Computed values

Formula	Symmetry	measured	Method	Result
Ba3 F2 In2 O5	I4/mmm	-	r2SCAN	energy of formation -2.79 eV/atom
Ag3 Sb1	I-43m	Ag3 Sb1 (dyscrasite, Pmm2): density = 9.76 g/cm³ (calculated from X-ray cell)	r2SCAN	density 9.37 g/cm³; energy above competing phases 85 meV/atom; cohesive energy 2.70 eV/atom; states at Fermi level 0.32 per eV per atom
CoPd2	Immm	-	r2SCAN	density 10.85 g/cm³; energy above competing phases 32 meV/atom; cohesive energy 4.30 eV/atom; states at Fermi level 0.61 per eV per atom
Ti3Ge	I-4	-	r2SCAN	density 5.37 g/cm³; energy above competing phases 14 meV/atom; cohesive energy 4.97 eV/atom; states at Fermi level 0.99 per eV per atom
Cu1 F4 Mn1	I4/mcm	-	HSE06	largest atomic moment 4.42 μB; magnetisation 0.68 T
Gd1 N2 Y1	R-3m	-	r2SCAN	volume 15.0 Å³/atom
germanium monophosphide (GeP)	I4mm	GeP (C2/m): formation enthalpy = -21 kJ/mol (298.15 K)	r²SCAN+D4	energy of formation 0.09 eV/atom
Cs2ThBr6	Fm-3m	-	an optimally tuned hybrid (PBE-based)	tuned share of exact exchange at short range 47.3 %; spread of the Wannier function that it's tuned on 2.11 Å²
NaTi2Cl6	Fdd2	-	PBE	volume 24.3 Å³/atom
BeMnI	P-3m1	-	r²SCAN+rVV10	net moment 0.00 μB/atom
Bi1 Cu1 O3	R3c	-	r2SCAN	net moment 0.00 μB/atom
Cu1 Mn1 Sn1	P63mc	-	r2SCAN	energy of formation 0.01 eV/atom
Ni1 P1 Ta1	P-62m	-	PBE	density 11.42 g/cm³; energy above competing phases 57 meV/atom; cohesive energy 6.17 eV/atom; states at Fermi level 0.48 per eV per atom
B4 Nb1 Sc1	P6/mmm	-	r2SCAN	volume 9.5 Å³/atom
Be2 Ca1 Eu1 O4	I-4	-	r2SCAN	largest atomic moment 6.67 μB; magnetisation 0.96 T; lead of parallel spins over the best other order 3 meV per magnetic atom
Cs7 F11 V2	P-6	-	r²SCAN+U	net moment 0.00 μB/atom
Ir3 La7	P63mc	-	PBE	net moment 0.00 μB/atom
O4 Re1 Si1	Cmcm	-	HSE06	calculated least direct gap 2.10 eV
sodium gadolinium sulfide (NaGdS2)	R-3m	saturation moment per atom = 1.8 μB (powder, 0.5 K, SQUID magnetometry)	r²SCAN+rVV10	largest atomic moment 6.96 μB; magnetisation 0.00 T; lead of parallel spins over the best other order -2 meV per magnetic atom
monoclinic Gd2O3	C2/m	formation enthalpy = -1819.6 kJ/mol, or -3.7718 eV/atom (monoclinic, 298 K)	r²SCAN+rVV10	energy of formation -3.77 eV/atom
H2 Li2 S1 Se1	Pmc21	-	r2SCAN	calculated band gap 3.49 eV
Cu4 Na5 O9	P-1	-	r2SCAN	energy of formation -1.06 eV/atom
Pt1 Rb2	Fm-3m	-	r²SCAN+rVV10	density 5.19 g/cm³; cohesive energy 2.55 eV/atom
Na2 Ni1 O4 Tc1	P2/c	-	r²SCAN+U	calculated least direct gap 2.12 eV
Li2CuN	Pna21	-	HSE06	calculated band gap 1.39 eV
Mn2 O6 Sb1 V1	P21/c	-	r²SCAN+U	density 5.78 g/cm³
B1 Mo3	P422	-	r2SCAN	net moment 0.00 μB/atom
As1 Fe1 Mn1	P4/nmm	volume = 14.00 Å³/atom (diffraction)	PBE	volume 13.5 Å³/atom
Mn1 Na2 Se3	C2/m	-	r2SCAN	largest atomic moment 3.31 μB; magnetisation 0.00 T; lead of parallel spins over the best other order -5 meV per magnetic atom
O3 Sc1 W1	R3c	-	r²SCAN+U	volume 11.9 Å³/atom
Ba1 La2 O6 Th1	P-3m1	-	r2SCAN	density 7.31 g/cm³; energy above competing phases 14 meV/atom; cohesive energy 6.92 eV/atom
Cl6 Fe1 Mn2	Pnnm	-	r²SCAN+U+rVV10	largest altermagnetic splitting 0.45 eV; mean altermagnetic splitting 0.094 eV; lead of the best altermagnetic order over the best other 10.4 meV per magnetic atom